First-principles data

When CuVF6 in R-3, #148 is calculated with DFT (r2SCAN), the volume per atom is 11.8 Å³ per atom.
When HfPb in Cmcm, #63 is calculated with MS-PBEl, the volume per atom is 23.2 Å³ per atom.
When BeCdPb2As4 in I-4, #82 (uniaxial strain ∥ [110]: -3.6%) is calculated with DFT (r2SCAN), the volume per atom is 26.1 Å³ per atom.
When Na2ScSbS4 in P2/m, #10 is calculated with DFT (PBEsol), the volume per atom is 21.0 Å³ per atom.
When La3Ni2O6 in I4/mmm (-2.4% biaxial strain in the (001) plane) is calculated with DFT (PBEsol), the volume per atom is 13.0 Å³ per atom. In the lab, unstrained La3Ni2O6 (I4/mmm) shows a volume of 13.83 Å³/atom (298 K, diffraction).
We ran r2SCAN+D3(BJ) on CH3Cl3Sn in Pnma, #62 and found that its volume per atom is 19.5 Å³ per atom. Measurements on it find a volume of 20.38 Å³/atom (293 K, diffraction).
When CdZnTe2 in R3m (-3% biaxial strain in the (0001) plane) is calculated with optB88-vdW, the volume per atom is 31.8 Å³ per atom.
We ran ωB97X on SrVF6 in R-3m, #166 and found that its volume per atom is 12.8 Å³ per atom.
We ran DFT (r2SCAN) on Pu3Sn in P4mm and found that its volume per atom is 26.4 Å³ per atom.
We ran DFT (LDA) on CrS in P63/mmc, #194 (remark: not the ground state; doubtful: it relaxed to a cell whose proportions differ from the given one's by over 8%) and found that its volume per atom is 11.9 Å³ per atom. Experiment gives it a volume of 14.81 Å³/atom (diffraction).
We ran SevenNet-l3i5 (machine-learned potential) on TiTa2NiSi4 in Pm, #6 and found that its volume per atom is 14.8 Å³ per atom.
When LiLu2NbO6 in P21/c, #14 is calculated with DFT (PBEsol), the volume per atom is 11.4 Å³ per atom.